r2SCAN gives NbNiGe (I4/mmm, no. 139) an a of 3.634 Å, a c of 12.95 Å, a ρ of 8.709 g/cm^3 and a nearest-neighbor distance averaged over all atoms of 2.488 Å.
r2SCAN gives BaAs₃ (C2/m, no. 12) an a of 10.22 Å, a b-axis lattice constant of 7.838 Å, a c of 6.101 Å, a ρ of 5.358 g/cm^3, a nearest-neighbor distance averaged over all atoms of 2.659 Å and a β (conventional cell) of 113.3 °. In experiments on BaAs3 (C2/m), a = 10.162 Å (quoted crystal data, on the paper's own axes).
r2SCAN gives NaBaAgSnS₄ (I4̄, no. 82) (under 2 GPa) an a of 7.050 Å, a c of 7.938 Å, a ρ of 4.336 g/cm^3, a nearest-neighbor distance averaged over all atoms of 2.561 Å, a minimum first-shell distance around Ba of 3.283 Å and a longest Ba–neighbour distance in the first coordination sphere of 3.302 Å.
r2SCAN gives Na₂BeGeSe₃S (P1, no. 1) (-1.5% isotropic strain within the (001) plane) an a of 6.221 Å, a b-axis lattice constant of 6.207 Å, a c of 6.438 Å, a ρ of 3.612 g/cm^3, a nearest-neighbor distance averaged over all atoms of 2.327 Å and a minimum first-shell distance around Na of 2.734 Å.